cubic perovskite lanthanum aluminate (+2.25% shear strain between [001] and [110]) was studied in GGA-PBE, where its computed band gap equals 3.45 eV. When unstrained LaAlO3 (perovskite, R-3c) is measured, the band gap is 5.6 eV. 2H-copper aluminum oxide (at 12 GPa) was studied in HSEsol, where its computed band gap equals 3.66 eV. An ultrathin sheet of Sc₂SSe₂ was studied in HSEsol, where its computed band gap equals 2.13 eV. WTi₃Se₅Te₃ (P3m1) (at 1 GPa) was studied in rVV10, where its computed band gap equals 0.00 eV. 2H-WSSe (P6₃mc) was studied in PBE+D3(BJ), where its computed band gap equals 0.80 eV. In the lab, WSSe (P3m1) shows an optical gap of 1.84 eV (film, 1 layer, photoluminescence band centre). SnSiO₄ (P2₁) (+0.75% shear strain between [001] and [010]) was studied in HSE, where its computed band gap equals 4.96 eV. Within HSE06@PBE, an ultrathin sheet of HfSTe (+1.5% biaxial strain in its plane) is found to have a computed band gap of 0.84 eV. HfGeO4 (P-4m2) was studied in r²SCAN, where its computed band gap equals 1.71 eV. TiCrC₂ (R-3m) (+1.5% biaxial strain in the (0001) plane) was studied in GGA-PBE, where its computed band gap equals 0.00 eV. CoNi₃Ge₄ (Pm) (-1% uniaxial strain along [001]) was studied in LDA, where its computed band gap equals 0.00 eV. ZrOSe (F-43m) was studied in PBE0@PBE, where its computed band gap equals 3.04 eV. Within GGA-PBE, Tl₂CdSnTe₄ (I-42m) (+1.5% uniaxial strain along [110]) is found to have a computed band gap of 0.49 eV. Te (Pm-3m) was studied in RPBE+D3, where its computed band gap equals 0.00 eV. Measurements on Te (phase not stated) find a band gap of 0.32 eV (linear extrapolation to 0 K, conductivity and Hall effect). Within PBE+D4, MgCdS2 (P3m1) (+1.5% uniaxial strain along [11-20]) is found to have a computed band gap of 1.97 eV. FeS₂ (iron disulfide) (Pnnm) (on the lattice of FeSe2) was studied in r²SCAN (remark: doubtful), where its computed band gap equals 1.02 eV. NbWS₃Te (Pm) was studied in PBE+D3(BJ), where its computed band gap equals 0.00 eV. Within GGA-PBEsol, an ultrathin sheet of BiSbSeTe₂ (+1.5% uniaxial strain along a shortest lattice vector) is found to have a computed band gap of 0.63 eV. Ba₂HfRuO₆ (P4/mmm) (-0.8% biaxial strain in the (001) plane) was studied in LAK (remark: not the ground state), where its computed band gap equals 0.00 eV. phenacite-type germanium nitride was studied in HSE06@PBE, where its computed band gap equals 3.63 eV. PdNiGe₂ (Pmn2₁) (+1.5% biaxial strain in the (001) plane) was studied in GGA-PBEsol, where its computed band gap equals 0.00 eV. Ge₂As₂Te₅ (P-3m1) (+2% biaxial strain in the (0001) plane, other dimensions held) was studied in rev-vdW-DF2, where its computed band gap equals 0.25 eV. Na₃AuH₄O₄ (Cm) (on the lattice of Na3AgH4O4) was studied in PBE+D3(BJ), where its computed band gap equals 0.22 eV. Ta₂NbN₃ (R32) (+1.6% biaxial strain in the (10-10) plane) was studied in PBE0+D3(BJ)-ATM, where its computed band gap equals 0.00 eV. HfTi₂C₃ (I4/mmm) was studied in GGA-PBEsol, where its computed band gap equals 0.00 eV. Within PBE0@PBE, an ultrathin sheet of Bi₂Te₂S (+1% biaxial strain in its plane) is found to have a computed band gap of 1.98 eV. Lu3ZrS4 (Pm-3m) was studied in LDA, where its computed band gap equals 0.00 eV. Within LAK, Al₂PAs (Cm) is found to have a computed band gap of 2.17 eV. Within HSE06@PBE, Ga₂SeS (R3m) (at 4.5 GPa) is found to have a computed band gap of 1.47 eV. InAgOTe (P3m1) (on the lattice of YAgOTe) was studied in HSEsol, where its computed band gap equals 0.00 eV. Ag₅FI₄ (I4/mmm) was studied in GGA-PBEsol, where its computed band gap equals 0.00 eV. ReNBr (P-6m2) was studied in LDA, where its computed band gap equals 0.00 eV. Ca₆SnGeO₂ (P4/mmm) (+2.4% biaxial strain in the (001) plane, other dimensions held) was studied in GGA-PBE, where its computed band gap equals 0.00 eV.